Q: What does SCAN give for L21 Co2GaNb?
A: The cell volume per atom is 12.9 Å^3/atom.
In the lab, it shows a volume of 13.17 Å³/atom (diffraction).

Q: What does r2SCAN give for intermetallic NaSrHgBi (space group F-43m)?
A: The ΔHf is -0.72 eV/atom.

Q: What does PET-OMAD-S+D3(BJ) (machine-learned potential) give for a 2D sheet of NiO2 (nickel oxide) (two layers, turned 180°, O over Ni)?
A: The binding energy per unit area between the two layers is 0.409 J/m2.

Q: What does HSE06 give for intermetallic UPt4Sn (space group F-43m) (remark: doubtful: it includes the strain energy of another functional's geometry)?
A: The ΔHf is -0.75 eV/atom.

Task: estimate the LDA result for intermetallic TiPdAu (space group Cmmm) (1 + 1 superlattice) (remark: doubtful: it includes the strain energy of another functional's geometry).
Answer: ΔHf -0.60 eV/atom

Task: estimate the PBEsol result for LiSeAsS (space group Pm).
Answer: cell volume per atom 19.7 Å^3/atom

Q: What does PBEsol give for C2N2NbVZr2 (space group Pmm2) (1 + 1 superlattice)?
A: The theoretical band gap is 0.00 eV.

Task: estimate the HSE06 result for intermetallic Hf3Pt2Ni (space group P21/m).
Answer: theoretical band gap 0.00 eV

Q: What does r2SCAN give for intermetallic AgHfZrPd (space group P4mm)?
A: The density is 10.59 g/cm³, the ⟨dNN⟩ is 2.835 Å, the lattice constant a is 3.391 Å, the c-axis length is 6.603 Å and the mean separation ⟨d⟩ between silver and its 13 closest neighbors is 3.055 Å.

Q: What does r²SCAN+D3(BJ) give for NbSSe (space group R-3m) (4 + 4 superlattice)?
A: The density is 5.376 g/cm³, the ⟨dNN⟩ is 2.534 Å, the lattice constant a is 3.415 Å, the c-axis length is 74.83 Å, the mean separation ⟨d⟩ between sulfur and its 3 closest neighbors is 2.481 Å and the mean separation ⟨d⟩ between selenium and its 3 closest neighbors is 2.588 Å.

Q: What does MS1 give for YErPd2As2P2 (space group P4mm) (1 + 1 superlattice) (remark: doubtful: the run may have ended in a false, metastable or unconverged electronic or spin state)?
A: The electronic DOS in a window of about ±0.4 eV centered on the Fermi energy is 0.933 states/eV per atom, the spin polarization near the Fermi level is -30.36 % and the largest local spin magnetic moment μ_spin is 2.809 μ_B.

Q: What does PET-OMat-S (machine-learned potential) give for MgZnSi (magnesium zinc silicide) (space group Pmmn) (2 + 2 superlattice)?
A: The cell volume per atom is 19.3 Å^3/atom.